Simulation summary

Formula, Symmetry, System, Functional, Remark, Result, experimental value
gas-phase reaction PtCp2 + H2O → PtCp(OH) + CpH, -, -, CCSD(T)//PBE0-D3(BJ), not checked against measurements; the saddle lies below the separated products; the barrier from the reactants' complex may be much higher, one-step activation enthalpy at 298 K relative to the separated reactants 66.9 kJ/mol, -
CuAu-ordered GaAlAs2, P-4m2, "C on As's site, an ordered alloy, in the growth that favours it most, with chemical potentials relative to the elements of 0 eV for C and -0.86 eV for As", r2SCAN with HSE06 band edges + a hydrogenic model with r2SCAN's band mass, not checked against measurements, "formation energy (charge 0, Fermi level at VBM) 2.14 eV", -
"dehydrated a-SiO2 with 1.4 free OH groups per nm² and strained, exposed Si atoms", -, "band of the antisymmetric C-H stretch of CH3 bonded to Si (6 modes per cell) at the reacting site after the step O-H* + SiMe3(NMe2) → O-SiMe3* + HNMe2, 1.5 nm² per periodic cell", r2SCAN+rVV10, "such values missed their lab check in r2SCAN+rVV10; one small patch, and a learned potential made the glass; the product may have lower forms", intensity-weighted band center in the harmonic approximation 3101 cm^-1; anharmonic vibrational frequency in the Morse approximation 2974 cm^-1; harmonic frequency of the deuterated isotopologue (D replacing H) 2293 cm^-1, -
gaseous Hf(NH2)3(NMe2)⁺, -, "doublet, cation of: triamido(dimethylamido)hafnium", ωB97X-D3(BJ), -, Hirshfeld partial charge on hafnium 0.88 e; Hirshfeld q(NH2) per ligand -0.10 e; dimethylamido ligand charge (Hirshfeld) 0.42 e; Hirshfeld ρs(Hf) 0.01; integrated Hirshfeld spin density on each amido ligand 0.03; integrated spin density on the dimethylamido moiety (Hirshfeld partitioning) 0.94, -
gaseous W(CO)(NO)⁺, -, cation of: carbonyl(nitrosyl)tungsten, ωB97M-V//ωB97X-D3(BJ), a ground state's spin is unsure; spin-contaminated, ground-state spin multiplicity (2S + 1) 3, -
pristine (001) facet of m-HfO2, -, "C atom (bonded to H and 2 C; one of 3 alike) of intact adsorbed pyridine, coverage = 0.95/nm2", HSE06 ΔSCF on r2SCAN+rVV10 geometries, "its lab check passed, but had no case like this; the surface is metastable, as it has a lower form; a bond of the surface opens", "C 1s binding energy (referenced to the vacuum level of the adsorbate-free surface, calibrated to one measured line) 291.20 eV", -
dissociation of gas-phase SbFCl2⁺ into SbCl2⁺ and F, -, -, ωB97M-V//ωB97X-D3(BJ), not checked against measurements, fragmentation energy at 0 K 2.20 eV, -
an isolated pair of neutral Xe and La atoms, -, "lowest electronic state found, the interaction energy over the bare nuclei's repulsion", scalar-relativistic r2SCAN, not checked against measurements, ratio of the interatomic potential to the unscreened nuclear Coulomb repulsion at 0.35 Å 0.0848; ratio of the interatomic potential to the unscreened nuclear Coulomb repulsion at 0.4 Å 0.0669; ratio of the interatomic potential to the unscreened nuclear Coulomb repulsion at 0.45 Å 0.0538; ratio of the interatomic potential to the unscreened nuclear Coulomb repulsion at 0.5 Å 0.0431; ratio of the interatomic potential to the unscreened nuclear Coulomb repulsion at 0.6 Å 0.0283; ratio of the interatomic potential to the unscreened nuclear Coulomb repulsion at 0.7 Å 0.0201, -
(001)Si/Si4O5N2 structure, -, "Si atom (bonded to 1 H at 1.49 Å, 2 O at 1.62 to 1.64 Å and 1 Si at 2.48 Å; bonded to the added H; 0.1 Å into the Si from the interface) at interstitial H (charge 0; spin moment 1 μB; 0.4 Å into the Si from the interface) in a stack", PBEsol ΔSCF on HSE06 geometries, atoms' shifts narrowly missed their lab check; one small model of the interface; the mean of any spin-split line; the frozen core made Si's shifts 12% too large in test molecules, Si 2p core-level shift relative to the same atom in the defect-free structure -0.18 eV, -
"bare cubic TaN(100), distorted", -, "reaction H2 → H* + H* (with one H going to the surface's N), in-plane cell area 1.54 nm²", r2SCAN+rVV10, a structure isn't fully relaxed; the ideal slab's distortion is peculiar to this cell, d(H–N) of the new bond in the product 1.03 angstrom, -
regular Si-Si bond with added F near the interface of SiO2 on Si(001), -, at a depth of 0.2 Å in amorphous SiO2 from interface 2, HSE06, one site in one model; the passivant doesn't stay bonded at the defect; not checked against measurements, "F binding energy referenced to an interstitial site 7.0 Å inside the Si (Fermi energy at the CBM of Si, positive if favorable) 1.32 eV", -
V, Im-3m, -, rev-vdW-DF2, has imaginary modes, cell volume per atom 13.2 Å³ per atom, volume = 13.85 Å³/atom (diffraction)
H-Si(111) surface with each top Si atom singly terminated, -, "etch step (*Si)Si(OH)3 + H2O2(g) → *Si(OH) + Si(OH)4(g) (H2O2 breaking the last Si-Si back bond; once the site has reacted with 2 H2O), A_cell = 1.15 nm²", r2SCAN+rVV10, "its k-points omit Γ, so the gap may be too wide; may include the relief of strain in an etched pit", highest occupied energy level of the slab relative to vacuum after the reaction step and removal of any gaseous product -5.10 eV; lowest unoccupied energy level of the slab relative to vacuum after the reaction step and removal of any gaseous product -3.60 eV, -
R-stacked bilayer MoS2 sliding from the AbA BcB to the AbA CaC configuration, -, "P⊥ = 0.5 GPa, sites bottom → top, anions uppercase", rev-vdW-DF2, not checked against measurements; sensitive to the choice of valence shells, interlayer sliding barrier 19.35 meV per unit cell; sliding energy barrier per unit area 2.233 meV/Å²; maximum lateral force per unit area during interlayer sliding 619 MPa, -
aluminum nitride (AlN), -, interstitial silicon atom, G0W0@r2SCAN + r2SCAN relaxation energies, a lower state may be missing; the guest may have taken a host atom's site; an unsure finite-size correction; the host's gap may be too narrow; not converged with the cell's size; not checked against measurements, charge-state transition level (4+/2+) referenced to the VBM 2.47 eV, -
hydroxylated w-ZnO(0001) with a bridging OH coverage of 5.6 nm⁻², -, "F atom (in F5W; bonded to W, and to Zn of the surface) of the adsorbed product of the step O-H* + WF6 → O-WF5* + HF, coverage = 0.92/nm2", r2SCAN on r2SCAN+rVV10 geometries, the slab has an unscreened polarization field; the product may have lower forms, "ground-state partial charge on F from Bader analysis -0.73 e; final-state Bader charge of F, including the core-hole charge -0.03 e; increase in the adsorbate's Bader electron population with the core hole (an overestimate of the charge transfer) 0.20", -
underdense amorphous InGaZnO4 of density 5.53 g/cm³, -, "O atom (bonded to 2 In, 1 Ga and 1 Zn; 3.49 Å from the defect) at interstitial H (charge +1; as a hydroxyl; nearest metals Ga at 2.5 Å, In at 2.7 Å, In at 2.7 Å, In at 2.8 Å and Zn at 3.1 Å)", r²SCAN, "not checked against measurements; a learned potential made the glass; without the cell's charged background, about 0.2 eV higher per unit of positive charge; with the core hole its sign may differ", initial-state chemical shift of the O 1s binding energy from its mean in the defect-free film 0.50 eV; initial-state oxygen 1s core-electron binding energy minus that of the same atom without the defect 0.00 eV, -
"O-precovered Ru(0001) (0.25 ML, hcp sites, 2×2)", -, "O atom (bonded to Ru, and to 3 Ru of the surface; one of 2 alike) of intact adsorbed RuO4, coverage = 0.99/nm2", r2SCAN+rVV10, "partly dissociated, with a bond stretched by over 18%; at best metastable, as a reacted form is lower", oxygen–ruthenium bond length 1.98 angstrom; smallest r(O–Ru) to a substrate atom 2.08 angstrom; longest O–Ru bond length to the surface 2.16 angstrom; height relative to the topmost heavy atom of the surface before adsorption 0.3 angstrom, -
disilicon dinitride oxide (Si2N2O), Cmc21, "titanium on the silicon site, charge -2, spin 1, about C1 symmetry, nucleus: Si with 1 O at 1.64 Å and 3 N at 1.64 to 1.75 Å, 3.01 Å from the atom with the most spin", HSE06, this charge is never the stable one; the ground state is unsure, net spin within the atom's Voronoi cell 0.012 electrons; net s-electron spin within the atom's projector augmented-wave sphere 0.003 electrons; site-projected net spin of p character (PAW sphere) 0.002 electrons; d-orbital spin population in the atom's PAW sphere 0.003 electrons, -
C54 TiSi2, Fddd, Li on Ti's site, PBEsol, not checked against measurements, "change in defect formation energy at -1.5% volumetric strain under hydrostatic deformation 4 meV; change in defect formation energy at +1.5% volumetric strain under hydrostatic deformation -11 meV; ΔEf at -2% biaxial strain in the (001) plane -88 meV; ΔEf at +2% biaxial strain in the (001) plane 17 meV; formation energy change ΔE_form (uniaxial stress ∥ [100], -1% strain) -35 meV; formation energy change ΔE_form (uniaxial stress ∥ [100], +1% strain) 26 meV", -
N/Ti-terminated TiN(100) with adsorbed CH2CHCHCH, -, -, rev-vdW-DF2, -, adsorbate net charge from Bader charge analysis -0.62 e; adsorption-induced work function change at a coverage of one adsorbate per 1.07 nm² 0.31 eV; wavenumber of the stiffest harmonic adsorbate mode 3132 cm^-1, -
the reaction HBr* → Br* + H* on Si-terminated ZrSi2(021) (axes c < a < b), -, -, rev-vdW-DF2, the saddle is mainly another motion than the bond's breaking, "transition-state Br–H bond length for the bond being broken 1.47 angstrom; abs(ν_imag) at the TS, rigid slab 330 cm^-1; q_Bader(ads) at the TS -0.06 e; ΔE_ZPE‡ for the forward reaction -0.04 eV", -
an isolated pair of neutral Kr and Tl atoms, -, "lowest electronic state found, head-on collision, by centre-of-mass energy", scalar-relativistic r2SCAN, not checked against measurements, minimum approach distance at an energy of 300 eV 0.970 angstrom; minimum approach distance at an energy of 1000 eV 0.718 angstrom; minimum approach distance at an energy of 3000 eV 0.522 angstrom, -
gaseous Ta(NEtMe)⁻, -, anion of: (ethylmethylamido)tantalum, ωB97M-V//ωB97X-D3(BJ), -, ground-state spin multiplicity (2S + 1) 4, -
2H-WSe2, P63/mmc, interstitial Zn, DD-RSH-CAM, a lower state may be missing; this method missed its lab check, charge-state transition level (2+/+) referenced to the VBM 0.53 eV; charge-state transition level (2+/+) under the CBM 0.97 eV; charge-state transition level (+/0) referenced to the VBM 0.88 eV; charge-state transition level (+/0) under the CBM 0.63 eV, -
"Si/C co-substituted wurtzite Al0.75Sc0.25N (8.33% of cation sites Si, 8.33% of anion sites C)", -, "zero stress, one Al32Sc12Si4C4N44 special quasirandom structure (SQS)", PBEsol, the same calculation in r2SCAN+rVV10 missed its lab check, thickness-mode electromechanical coupling coefficient kt² 19.6 %, -
"GeH(SiH3)F-H + H2O2 reaction (aqueous Ge-H oxidation, cluster model of SiGe)", -, "stepwise oxidative pathway, 1 M etchant, 3 added explicit waters", PBE0-D3(BJ)/SMD//B3LYP-D4, "this method missed its lab check; in ωB97M-V/SMD it lies below a neighboring minimum, so is no barrier from that side", "ΔG‡(TS1) relative to separated reactants (Ge–O formation + 2 H transfers, 25 °C) 57.9 kJ/mol", -
cadmoselite (cadmium selenide), -, aluminum on the cadmium site, r2SCAN+rVV10 with HSE06 band edges, this method missed its lab check, q_max (stable charge states) 1 e; q_min (lowest stable charge state) 0.00 e, -
gaseous ScCl2(NEtMe), -, name: dichloro(ethylmethylamido)scandium, binary-encounter-Bethe (BEB) theory on Hartree-Fock orbitals with an ωB97M-V threshold, not checked against measurements; Hartree-Fock's electronic state may differ from DFT's, 70 eV total electron ionisation (EI) cross-section 19.4 Å²; 100 eV total electron ionisation (EI) cross-section 18.9 Å²; 200 eV total electron ionisation (EI) cross-section 15.0 Å²; 500 eV total electron ionisation (EI) cross-section 8.75 Å²; 1000 eV total electron ionisation (EI) cross-section 5.30 Å², -
H2PO4⁻-assisted hydrolysis of the Si–N bond in Si(NH2)3-NH2 (a silicon nitride cluster model) in aqueous solution, -, "with 3 extra explicit water molecules and 1 M etchant, via an associative route", LC-ωPBE-D3(BJ)/SMD//B3LYP-D4, this method missed its lab check, "Gibbs energy of the seventh transition state relative to the separated reactants (Si-N breaks, 25 °C) -21.4 kJ/mol; Gibbs free energy of the product complex relative to the separated reactants at 25 °C -85.3 kJ/mol", -
gaseous ReCl4⁺, -, "triplet, cation of: rhenium tetrachloride", ωB97X-D3(BJ), -, distance between the central Re atom and a coordinating Cl atom 2.158 angstrom; narrowest Cl–Re–Cl angle 109 deg; largest ∠Cl–Re–Cl 110 deg, -
second transition state in the aqueous cleavage of the Si-O bond of Si(SiH3)3-OH (a cluster model of silicon) by F⁻, -, "3 further explicit waters, etchant at 1 mol/L, associative path; at this point: Si-O breaks and 2 H transfers", ωB97M-V/SMD//B3LYP-D4, -, Wiberg bond index (WBI) for the Si-O bond to the departing group 0.14; IAO charge on the central Si atom 0.55 e; IAO charge on the leaving O -0.80 e, -